DFT results

Q: What does MACE-MPA-0 (machine-learned potential) give for rhombohedral Al4C3 (+3% axial strain in the [0001] direction)?
A: The energy relative to the unstrained structure is 8.241 meV per atom and the applied uniaxial stress (σ > 0 for tension) is 7.251 GPa.

Q: What does r2SCAN+D3(BJ) give for SnGeO3 (C2/m) (+1.5% biaxial strain in the (001) plane, other dimensions held)?
A: The mean nearest-neighbour (NN) spacing is 1.931 Å, the shortest Sn nearest-neighbour distance is 2.108 Å and the largest Sn–ligand distance in the first coordination shell is 2.136 Å.

Task: estimate the PBE result for an ultrathin sheet of TiMoTe4.
Answer: N(E) within ~0.2 eV of EF 0.725 states/eV per atom

Q: What does PBE give for TmNdMn5Sn (Cmcm)?
A: The formation energy from the elements is 0.07 eV atom⁻¹.

Q: What does PET-OMAD-S (machine-learned potential) give for Ca2AsH (P4/mmm) (remark: without LO-TO splitting)?
A: The highest-frequency Γ mode without LO–TO splitting is 860 cm⁻¹.

Q: What does PBEsol give for TaNb2W3 (C2/m)?
A: The N(E) within ~0.4 eV of EF is 0.678 states/eV per atom and the ΔE vs. Amm2 order is 0.560 meV per atom.

Q: What does MACE-MPA-0 (machine-learned potential) give for Cu2InGaO4 (P-3m1) (-2.4% axial strain in the [1-100] direction)?
A: The wavenumber of the lowest-lying optical phonon at the Brillouin zone centre (negative if imaginary) is 43.56 cm⁻¹.

Q: What does PET-OMat-S (machine-learned potential) give for LiLa2RuO6 (P21/c) (remark: not the ground state)?
A: The mean atomic volume is 12.6 Å^3/atom.
Experiment gives it a volume of 12.20 Å³/atom (diffraction).

Q: What does PBE+D3 give for In2Ga2PSb3 (Amm2)?
A: The mean atomic volume is 29.8 Å^3/atom.

Q: What does PBE+rVV10L give for VTaSe4 (P-6m2) (ε_biax = +1.6% in the (0001) plane)?
A: The total magnetic moment per atom is 0.15 μ_B/atom.

Task: estimate the r2SCAN result for W3TaGeSi7 (Cm).
Answer: avg. NN distance at the Ta site (10 neighbors) 2.676 Å

Q: What does HSE06 give for BaSrMn2O5 (Pmc2_1) (ferromagnetic)?
A: The largest on-site spin moment is 3.746 Bohr magnetons.

Task: estimate the PBEsol result for ZrRuCo5Ge6 (Cmm2) (ε_biax = -1.5% in the (010) plane).
Answer: mean atomic volume 12.9 Å^3/atom

Q: What does revTPSS give for Ta3W2Al5 (P4/mmm) (using the Ta3W2Ru5 cell parameters)?
A: The N(E) within ~0.2 eV of EF is 0.811 states/eV per atom.

Q: What does PBEsol give for MgCdZn2O4 (Cm) (-1.5% axial strain in the [010] direction)?
A: The a-axis lattice constant is 12.20 Å, the b-axis length is 3.276 Å, the cell parameter along the c axis is 5.823 Å, the crystallographic density Dx is 5.366 g/cm^3, the mean nearest-neighbour (NN) spacing is 1.991 Å and the shortest Zn nearest-neighbour distance is 1.950 Å.

Q: What does SCAN give for Li4HgGeO4 (C2/m)?
A: The computed bandgap energy is 0.00 eV.